DFT results

PET-OMat-S (machine-learned potential) gives Mn2FeAs [F-43m, cubic] a polycrystalline longitudinal sound velocity of 5.756 km/s, a transverse sound velocity vt of the polycrystalline aggregate of 2.924 km/s and a Debye temperature from elastic constants of 430.0 K.

HSE06+D3 predicts that C5H8Se3 [C2/c, monoclinic] has a computed band gap of 2.67 eV.

DFT-PBEsol gives Cr2Hf2C3 [R3m] (+1% biaxial strain in the (10-10) plane) a cell volume per atom of 11.3 Å^3/atom.

PBEsol+SOC predicts that Ti7FeN2 [Fm-3m] (remark: not the ground state) has a net spin moment of 0.18 Bohr magnetons per atom.

DFT (LDA) predicts that Al5N3PAs [R3m, rhombohedral] has an electronic density of states near the Fermi level (within about 0.2 eV) of 0.129 states/eV per atom.

DFT (r2SCAN) gives Ni6Al [R-3, rhombohedral] a ΔHf of -0.08 eV atom⁻¹.

OFR2 predicts that ruthenium monoboride (RuB) [P-6m2, hexagonal] (uniaxial strain ε = -0.8% along [11-20]) has a cell volume per atom of 10.0 Å^3/atom.

rev-vdW-DF2 predicts that As [P42/mnm] has an electronic density of states near the Fermi level (within about 0.2 eV) of 0.502 states/eV per atom and a Fermi velocity averaged over the Fermi surface of 7.006 10⁵ m/s.

RPA@r2SCAN predicts that HfRh5 [Cmmm] has a ΔHf of -0.46 eV atom⁻¹.

optPBE-vdW predicts that Hf4MnFe3 [P4/mmm, tetragonal] (pressurized to 8 GPa) has a cell volume per atom of 14.9 Å^3/atom.

DFT-PBEsol gives Mg4Rh2PtAu [R-3m] (-1% biaxial strain in the (0001) plane) a computed band gap of 0.00 eV.

Experiment gives unstrained Sc2O3 (Ia-3) an optical gap of 5.65 eV (polycrystal, Tauc analysis of the UV absorption edge). GLLB-SC gives scandium oxide (Sc2O3) [C2/m, monoclinic] (strained +2.4% in shear between [001] and [010]) a computed band gap of 6.86 eV.

MACE-MPA-0 (machine-learned potential) predicts that Ag5Ge [R32, rhombohedral] has a cell volume per atom of 18.0 Å^3/atom.

DFT-PBEsol predicts that RbRhS2 [R-3m, rhombohedral] has an electron effective mass m* of 0.35 m₀.

r2SCAN+rVV10 gives HfTiSe4 [C2/m, monoclinic] a cell volume per atom of 23.7 Å^3/atom.

hybrid DFT (HSE06) gives RbBiS2 [R3m, rhombohedral] an electron effective mass m* of 0.25 m₀.

In experiments on unstrained NiAs (niccolite, P63/mmc), the band gap is 0 eV (metallic, no gap). DFT-PBEsol predicts that niccolite (nickel arsenide) (+2.25% (0001) biaxial strain, out-of-plane dimension fixed) has a computed band gap of 0.00 eV.

In the lab, C4H10F4GeS2 (P21/c) shows a = 7.115, b = 11.182 Å (single crystal, 120 K, single-crystal X-ray diffraction, on the paper's own axes). r2SCAN+D3(BJ) gives C4H10F4GeS2 [P21/c] (at 3 GPa) an a of 6.657 Å, a b lattice parameter of 10.86 Å, a unit-cell edge length c of 11.31 Å, a theoretical density of 2.433 g cm⁻³, a mean nearest-neighbor separation of 1.317 Å and a shortest bond length from C to its first coordination sphere of 1.081 Å.

PET-OMAD-S (machine-learned potential) predicts that ZrNbSi2Sb2 [P4mm, tetragonal] has an elastic stiffness c44 of 94.93 GPa, an isotropic Poisson ratio (VRH) of 0.216, a polycrystalline longitudinal sound velocity of 5.749 km/s, a transverse sound velocity vt of the polycrystalline aggregate of 3.459 km/s and a Debye temperature from elastic constants of 428.2 K.

SevenNet-0 (machine-learned potential) predicts that RbCuC2 [P4_2/mmc, tetragonal] has an incompressibility of 30 GPa.

hybrid DFT (HSE06) predicts that CoRu5Sn6 [C2/m, monoclinic] (under biaxial strain of -1.2% in the (001) plane) has an electronic density of states near the Fermi level (within about 0.4 eV) of 0.373 states/eV per atom, an electron spin polarization in an energy window around EF of -32.81 % and a largest on-site spin moment of 2.020 μ_B.

DFT (r2SCAN) gives hexagonal tricobalt nitride (under biaxial strain of -1.6% in the (10-10) plane) a computed band gap of 0.00 eV.

rVV10 gives CS2 [Pbcn] a cell volume per atom of 25.1 Å^3/atom.

DFT-PBEsol gives V2NiRu7Si6 [Fmm2] (-0.75% biaxial strain in the (001) plane) a computed band gap of 0.00 eV.

hybrid DFT (HSE06) gives Na2MgZrSeS3 [Pm, monoclinic] an a of 6.558 Å, a b lattice parameter of 3.811 Å, a unit-cell edge length c of 7.023 Å, a theoretical density of 3.352 g cm⁻³ and a mean nearest-neighbor separation of 2.650 Å.

optB88-vdW predicts that D0a MoNi3 has a computed band gap of 0.00 eV.

DFT (r2SCAN) gives HgZn3S2Se2 [R3m, rhombohedral] (under biaxial strain of -1% in the (0001) plane) a computed band gap of 0.54 eV.

DFT (r2SCAN) predicts that Sr2HfBiO6 [P21/c] has an a of 5.862 Å, a b lattice parameter of 5.968 Å, a unit-cell edge length c of 10.18 Å, a theoretical density of 7.501 g cm⁻³, a mean nearest-neighbor separation of 2.177 Å and a β (conventional cell) of 125.1 degrees.

rVV10+SOC gives Ca2LiZn3Al4 [P-4m2, tetragonal] (remark: doubtful: it includes the strain energy of another functional's geometry) a ΔHf of -0.24 eV atom⁻¹.

SevenNet-0 (machine-learned potential) gives NbO-type molybdenum mononitride a Debye temperature from elastic constants of 486.7 K.

PET-OMat-S (machine-learned potential) predicts that Nb4ZnAlC2 [P-6m2, hexagonal] has an incompressibility of 151 GPa.

PET-OMAD-S+D3(BJ) (machine-learned potential) predicts that Sr3Ca3As4Sb2 [P-62m, hexagonal] has an elastic stiffness c44 of 32.16 GPa, an isotropic Poisson ratio (VRH) of 0.282, a polycrystalline longitudinal sound velocity of 4.101 km/s, a transverse sound velocity vt of the polycrystalline aggregate of 2.260 km/s and a Debye temperature from elastic constants of 245.9 K.